DFT results

ScBN2 (space group C2/m, No. 12) was studied in PET-OMAD-S (machine-learned potential), where its volume equals 9 Å^3/atom.

Within PBEsol, Ni9Hf4Ti5 (space group P31m, No. 157) is found to have a volume of 14 Å^3/atom.

IrRhNi2 (space group I-4m2, No. 119) was studied in r²SCAN, where its volume equals 12 Å^3/atom.

Within r²SCAN, Zr2CuAg3Si4 (space group C222, No. 21) is found to have a volume of 16 Å^3/atom.

P2-type NaCoO2 was studied in PBEsol, where its volume equals 9 Å^3/atom.

Sr2CaGeTe4 (space group P2/m, No. 10) was studied in HSE06, where its volume equals 34 Å^3/atom.

As2O3 (space group P21, No. 4) was studied in r2SCAN+D3(BJ), where its volume equals 16 Å^3/atom. As measured, As2O3 (P21/c) has a volume of 15.30 Å³/atom (diffraction).

Within r²SCAN, Ba5As2P (space group Ama2, No. 40) is found to have a volume of 37 Å^3/atom.

ThTlTe2Br (space group P21/m, No. 11) was studied in PET-OMat-S (machine-learned potential), where its volume equals 41 Å^3/atom.

CdHg2S3 (space group Cc, No. 9) was studied in PBEsol, where its volume equals 25 Å^3/atom.

Within SevenNet-l3i5 (machine-learned potential), Mg2Zn8Se2Te3S5 (space group Pm, No. 6) is found to have a volume of 24 Å^3/atom.

Bi2In2Te3S3 (space group Pm, No. 6) was studied in SevenNet-l3i5+D3(BJ) (machine-learned potential), where its volume equals 28 Å^3/atom.

Within PBEsol, Au3Cu (space group Pmmn) is found to have a volume of 16 Å^3/atom. As measured, Au3Cu (Pm-3m) has a volume of 15.58 Å³/atom (diffraction).

Hf2TiNi (space group P4/mmm, No. 123) was studied in r²SCAN, where its volume equals 18 Å^3/atom.

LiYF4 (space group I41/a, No. 88) was studied in PBEsol, where its volume equals 12 Å^3/atom. As measured, it has a volume of 11.93 Å³/atom (diffraction).

Cs3Rb2CuBi2 (space group R-3m, No. 166) was studied in PET-OMat-S (machine-learned potential), where its volume equals 46 Å^3/atom.

Within PET-OMat-S (machine-learned potential), In10AlGaP12 (space group Cm, No. 8) is found to have a volume of 25 Å^3/atom.

Within PBEsol, Hf6RuS (space group P-1, No. 2) is found to have a volume of 20 Å^3/atom.

CoB (space group I41/amd, No. 141) was studied in PET-OMAD-S (machine-learned potential), where its volume equals 8 Å^3/atom. As measured, CoB (Pnma) has a volume of 7.86 Å³/atom (diffraction).

Within CHGNet 0.3.0 (machine-learned potential), FeCo4Ni8 (space group C2/m, No. 12) is found to have a volume of 11 Å^3/atom.

Within rev-vdW-DF2, TiZrS4 (space group C2/c, No. 15) is found to have a volume of 21 Å^3/atom.

BaSr3Ca2Tc2O12 (space group P-4, No. 81) was studied in r²SCAN, where its volume equals 14 Å^3/atom.

Within r²SCAN, Ti4AlCNO (space group Imm2, No. 44) is found to have a volume of 12 Å^3/atom.

HfZr3Ir4Ni4 (space group Cm, No. 8) was studied in r²SCAN, where its volume equals 16 Å^3/atom.

Within PBEsol, Cu2HfS3 (space group P21/m, No. 11) is found to have a volume of 18 Å^3/atom.

Within r²SCAN, ScAgTiSeS3 (space group C2/m, No. 12) is found to have a volume of 21 Å^3/atom.

Within r²SCAN, Fe2Pt6Ni (space group Fmmm) is found to have a volume of 14 Å^3/atom.

Within PBEsol, KSnH (space group Ama2, No. 40) is found to have a volume of 27 Å^3/atom.

Within MACE-MPA-0 (machine-learned potential), CoPtCu4Al (space group Pm, No. 6) is found to have a volume of 13 Å^3/atom.

Sc3PdGa2 (space group P4/mmm, No. 123) was studied in r2SCAN+SOC, where its volume equals 18 Å^3/atom.

La8PdSn2 (space group C2/m, No. 12) was studied in PET-OMat-S (machine-learned potential), where its volume equals 32 Å^3/atom.

Within mBEEF, Sr2WO5 (space group C2, No. 5) is found to have a volume of 18 Å^3/atom.